Computed values

Within r2SCAN+rVV10, cubic thulium telluride TmTe [Fm-3m, no. 225] is found to have a density of 8.94 g/cc and a density of states at the Fermi energy of 0.531 per eV per atom.
rhombohedral Ge₈Te₇Se [R3m, no. 160] was studied in r2SCAN+D4, where its formation energy from the elements equals -0.1 eV per atom.
Within HSE06, La3Al5O12 [Ia-3d] is found to have a calculated band gap of 5.2 eV.
Y7HgMn8Te8O48 [P1] was studied in r2SCAN+U, where its formation energy from the elements equals -2.1 eV per atom.
tetragonal magnesium gallium tin arsenide Mg₈GaSn₇As₁₆ [I-4, no. 82] was studied in HSEsol, where its mean atomic volume equals 27 Å³ per atom.
Within r2SCAN+rVV10, cubic gadolinium tin oxide Gd₃SnO [Pm-3m, no. 221] is found to have a net magnetization of 0.0 Bohr magnetons per atom.
Within r2SCAN, rhombohedral SiTe(0001) [R3m, no. 160] (remark: on the Si side of (0001), next to Si) is found to have a r²SCAN barrier height Eb for dissociative chemisorption of gaseous CH₄ of 2.076 eV, a r2SCAN transition-state energy for CH₄ dissociation of 2.08 eV and a r2SCAN energy of CH₄ fragments coadsorbed on neighboring sites of 0.47 eV.
Within r2SCAN, orthorhombic rubidium nickel arsenide Rb₂NiAs₂ [Cmcm, no. 63] is found to have a B0 of 22 GPa.
Within r2SCAN+U, CaCrO3 [Pnma] is found to have a formation energy from the elements of -2.6 eV per atom.
Within r2SCAN, the (10-11) surface of Ti3Nb3Sn2 [R32] (remark: on (10−11), O next to Ti, H to Nb and Ti) is found to have a r2SCAN energy of H₂O fragments coadsorbed on neighboring sites of -2.81 eV.
tetragonal LaAuTl₂ intermetallic [I4/mmm, no. 139] was studied in r2SCAN+rVV10, where its mean atomic volume equals 26 Å³ per atom.
Within r2SCAN+rVV10, Bi2MoO6 [Pca21] is found to have a net magnetization of 0.0 Bohr magnetons per atom.
Within r2SCAN, cubic titanium carbide Ti₂C [Fd-3m, no. 227] is found to have a surface formation energy of the most favourable termination of the easiest face at the C-rich extreme of 2.31 J m-2 and a Φ (lowest-energy face, lowest-energy termination, C-rich limit) of 4.66 eV.
Within r2SCAN+rVV10, cubic bismuth indium selenide Bi₃In₅Se₁₂ [Ia-3d, no. 230] is found to have a net magnetization of 0.0 Bohr magnetons per atom.
Within PBEsol, the (111) surface of NbRe [Cmmm] is found to have an electron work function of 4.6 eV.
Within r2SCAN+rVV10, 1T-GeI₂ is found to have a mean atomic volume of 36 Å³ per atom. In experiments on GeI2 (P-6m2), the volume is 32.94 Å³/atom (diffraction).
Within the study of a defect (r2SCAN+rVV10, against HSE06's band edges, with one trapped carrier's self-interaction removed), silver incorporated on the cadmium sublattice in monoclinic mercury cadmium sulfide HgCd₂S₃ [Cc, no. 9] is found to have a defect formation energy at mid-gap under the most favorable growth conditions of 0.70 eV.
tetragonal Nb₃Ag₂ intermetallic [I4/mmm, no. 139] was studied in r2SCAN+rVV10, where its formation energy from the elements equals 0.1 eV per atom.
cubic lithium beryllium phosphide LiBeP [F-43m, no. 216] was studied in HSE06, where its net magnetization equals 0.0 Bohr magnetons per atom.
Within optB86b-vdW, trigonal Pt₁₇SiO₃₆ [P-3m1, no. 164] is found to have a formation energy from the elements of -0.7 eV per atom.
Within HSE06, cubic gallium aluminum arsenide GaAl₃As₄ [P-43m, no. 215] is found to have a calculated band gap of 1.9 eV. In the lab, Ga0.25Al0.75As (alloy, F-43m) shows a band gap of 2.0 eV (300 K, indirect, Schottky barrier photoresponse).
Within HSE06, orthorhombic barium beryllium phosphide Ba₂BeP₂ [Ibam, no. 72] is found to have a calculated band gap of 1.1 eV.
tetragonal Ti₃Cu₂ intermetallic [P4/nmm, no. 129] was studied in r2SCAN, where its mean atomic volume equals 15 Å³ per atom.
monoclinic zirconium titanium tin oxide Zr₂TiSnO₈(011) [P2, no. 3] was studied in r2SCAN, where its surface energy σ equals 1.5 J m-2.
Within HSE06+D3, the indium arsenide InAs is found to have a mean atomic volume of 27 Å³ per atom. Measurements on InAs (F-43m) find a volume of 27.79 Å³/atom (diffraction).
orthorhombic palladium selenide Pd₂Se₃ [Pmmn, no. 59] was studied in a learned potential, on slabs that it relaxed and DFT didn't, where its average surface energy of the equilibrium crystal shape from slabs relaxed with a machine-learned potential rather than DFT equals 0.34 J m-2, its area fraction of the dominant facet family in the Wulff shape (MLIP-relaxed slabs, no DFT relaxation) equals 72 %, its equilibrium morphology flatness from MLFF-optimised slabs without DFT re-optimisation equals 4.922, its Wulff shape elongation (MLIP-relaxed slabs, no DFT relaxation) equals 1.29 and its Wulff particle sphericity Ψ (surface slabs relaxed by a machine-learning force field, not DFT) equals 0.60.
rhombohedral TiBaO₃ [R3m, no. 160] was studied in derived from HSE06, and from the study of doping limits (r2SCAN, against HSE06's band edges), where its separation of the n-type and p-type Fermi-level pinning energies equals 3.65 eV.
The (011) surface of CaGaP [Pnma] was studied in r2SCAN+rVV10, where its electron work function equals 2.7 eV.
Within an NMR calculation (GIPAW in r2SCAN-L, calibrated on measured shifts), cubic Na₃GeTaSi₃O₁₂ [Ia-3, no. 206] (element: Si) is found to have a site-averaged δ_iso(²⁹Si) of -97 ppm.
tetragonal ZnCuAgSiTe₄ [I-4, no. 82] was studied in HSE06+D3, where its calculated band gap equals 1.8 eV.
Within r2SCAN, tetragonal magnesium cadmium oxide MgCdO₂(102) [I-42d, no. 122] is found to have a surface energy σ of 1.2 J m-2.
Within a search for surface states (r2SCAN), hexagonal Mg₃BN₃ [P6₃/mmc, no. 194] is found to have a calculated intrusion of empty surface bands into the bulk gap of 0.00 eV, a calculated in-gap extent of occupied surface states above the bulk VBM of 0.26 eV and a calculated portion of the bandgap spanned by surface states of 0.26 eV.